DFT results

| Crystal | Space group | System | Functional | Remark | Result | experiment |
|---|---|---|---|---|---|---|
| TiSnPtTe6 | Cm, No. 8 | - | TPSS | - | D(E) averaged from about 0.2 eV below to about 0.2 eV above E_F 0.332 states/eV per atom | - |
| SrIrPd | Imma, No. 74 | - | DFT-HSE06 | - | D(E) averaged from about 0.2 eV below to about 0.2 eV above E_F 0.357 states/eV per atom; Voigt–Reuss–Hill shear modulus 48.54 GPa; E_VRH 127.8 GPa; Poisson's ratio (Voigt–Reuss–Hill average) 0.316; longitudinal sound velocity v_l (polycrystalline) 4.066 km/s; polycrystalline transverse sound velocity 2.108 km/s | - |
| kyanite (Al2SiO5) | - | +1.5% uniaxial strain parallel to [010] | DFT-HSE06 | - | lattice parameter a 5.568 Å; cell parameter along the b axis 7.232 Å; lattice constant c 7.835 Å; crystallographic density D_x 3.634 g/cm^3; average nearest-neighbor distance 1.716 Å; min. Al–1NN distance 1.816 Å | Al2SiO5 (P-1): a = 7.126, b = 7.852, c = 5.572 Å (single crystal, single-crystal X-ray diffraction, on the paper's own axes); unstrained Al2SiO5 (kyanite, P-1): density = 3.6 g/cm³ (from specific gravity) |
| MgSn5Se6 | C2/m, No. 12 | - | optPBE-vdW | doubtful: the gap is so narrow that the bands may be inverted | CBM effective mass 0.18 mₑ | - |
| Sc3IrGaAl2SnGe | Ima2, No. 46 | - | PET-OMat-S (machine-learned potential) | - | Voigt–Reuss–Hill shear modulus 52.27 GPa; E_VRH 131.8 GPa; Poisson's ratio (Voigt–Reuss–Hill average) 0.261; longitudinal sound velocity v_l (polycrystalline) 5.066 km/s; polycrystalline transverse sound velocity 2.880 km/s; θ_D from the mean sound velocity 358.5 K | - |
| Cu2Fe2TeO6 | C2/m, No. 12 | - | DFT-r2SCAN | - | D(E) averaged from about 0.4 eV below to about 0.4 eV above E_F 0.280 states/eV per atom; near-E_F spin polarization 27.18 %; maximum atom-resolved spin moment 3.724 μB | - |
| MnTiF6 (manganese hexafluorotitanate) | Fm-3m, No. 225 | (111) in-plane biaxial strain of -1% | DD-r2SCANH | - | computed E_g 5.71 eV | - |
| WNb2S3Se3 | P3m1 | - | rev-vdW-DF2 | - | computed E_g 0.00 eV | - |
| MgPtO3 | P6322, No. 182 | - | DFT (LDA) | - | computed direct band gap 2.034 eV | - |
| ScYSe3 | P21/m, No. 11 | in the ScBiSe3 lattice | SevenNet-l3i5 (machine-learned potential) | - | Voigt–Reuss–Hill shear modulus 16.68 GPa; E_VRH 42.10 GPa; Poisson's ratio (Voigt–Reuss–Hill average) 0.262; longitudinal sound velocity v_l (polycrystalline) 3.493 km/s; polycrystalline transverse sound velocity 1.984 km/s; θ_D from the mean sound velocity 213.6 K | - |
| Ba3RhC3N3 | P63/m, No. 176 | - | DFT-HSE06 | - | computed E_g 0.99 eV | - |
| LaPt3B | P4mm, No. 99 | - | DFT-PBEsol | - | computed E_g 0.00 eV | - |
| Pt2VS6 | C2/m | - | PBEsol+DMFT | - | maximum PM-phase persistent d-shell moment 1.111 μB; largest unscreened (instantaneous) d-shell local moment 1.935 μB; quasiparticle mass renormalisation 1.992 | - |
| Ni2GeSi | Pmc21, No. 26 | - | MACE-MPA-0 (machine-learned potential) | - | volume per atom 12.9 Å³ per atom | - |
| CdPb3SSe3 | Amm2, No. 38 | Amm2 configuration | DFT-PBEsol | - | strong-absorption onset (α = 10 μm⁻¹) 1.435 eV; reflectance R at λ = 589 nm 52.34 %; real refractive index (589 nm) 5.335; k (589 nm) 2.155; real refractive index (193 nm) 1.229; k (193 nm) 1.563 | - |
| beta-O | R-3m | at 1 GPa | CHGNet 0.3.0+D3(BJ) (machine-learned potential) | - | volume per atom 17.7 Å³ per atom | - |